Calculated properties

r²SCAN+D3(BJ) gives Rh2 Y2 Zn1 in Immm an average volume per atom of 19.5 Å^3/atom.
GGA-PBEsol gives Ni1 Pd1 Si2 in P4mm an average volume per atom of 12.7 Å^3/atom.
SevenNet-l3i5 (machine-learned potential) predicts that Al18 Ni3 Ta1 Ti2 in C2 (remark: doubtful: it relaxed to a cell whose proportions differ from the given one's by over 8%) has an average volume per atom of 15.3 Å^3/atom.
PET-OMat-S (machine-learned potential) predicts that Br3 Cs1 In1 in Fm-3m has an average volume per atom of 40.0 Å^3/atom.
GGA-PBEsol predicts that Al1 Ga8 Pd6 in R-3 has an average volume per atom of 16.0 Å^3/atom.
rigid-ion Morse (force field) gives Ba5 O8 Sr1 Zr1 in Immm an average volume per atom of 20.5 Å^3/atom.
SevenNet-0 (machine-learned potential) gives Cd1 Co6 Si3 Zn2 in Cmmm an average volume per atom of 12.0 Å^3/atom.
HSE12s predicts that Cu4 La1 Si4 Y1 in Cmmm has an average volume per atom of 16.6 Å^3/atom.
GGA-PBEsol gives Ag4 Hf3 W4 Zr1 in I4mm an average volume per atom of 17.6 Å^3/atom.
GGA-PBEsol predicts that Al1 C2 Mg1 V4 in P-6m2 has an average volume per atom of 12.3 Å^3/atom.
PET-OMAD-S (machine-learned potential) gives Ta5 W3 in R32 an average volume per atom of 17.2 Å^3/atom.
GGA-PBEsol predicts that Ag2 Hg1 Se3 Si1 Te1 in Cm has an average volume per atom of 26.3 Å^3/atom.
MACE-MPA-0 (machine-learned potential) gives Mg1 Mn1 Si1 in P4/nmm an average volume per atom of 15.7 Å^3/atom.
GGA-PBEsol gives H4 K4 S3 Se1 in P1 an average volume per atom of 31.6 Å^3/atom.
optB88-vdW predicts that TaMoReSe6 in Cm has an average volume per atom of 21.7 Å^3/atom.
MACE-MPA-0 (machine-learned potential) predicts that Cd3 Pd20 Zn1 in I4/mmm has an average volume per atom of 15.9 Å^3/atom.
PET-OMAD-S+D3(BJ) (machine-learned potential) predicts that Al4 As4 In1 Sb1 in R3m has an average volume per atom of 24.4 Å^3/atom.
DFT-LDA predicts that Ag1 Nb1 in Pm-3m has an average volume per atom of 17.0 Å^3/atom.
GGA-PBEsol gives Ir1 Zr3 in I-42m an average volume per atom of 20.1 Å^3/atom. When Ir1 Zr3 (I-42m) is measured, the volume is 20.59 Å³/atom (diffraction).
GGA-PBEsol gives LaRu2B2 in Fddd an average volume per atom of 14.8 Å^3/atom.
GGA-PBEsol predicts that Ba5Ag in P4/mmm has an average volume per atom of 48.8 Å^3/atom.
GGA-PBEsol predicts that TaNb3Rh12 in Im-3m has an average volume per atom of 14.2 Å^3/atom.
SG4 predicts that Al1 In5 P4 Sb2 in Pm has an average volume per atom of 27.3 Å^3/atom.
GGA-PBEsol predicts that Al1 Co1 Li1 Ta1 in F-43m has an average volume per atom of 12.7 Å^3/atom.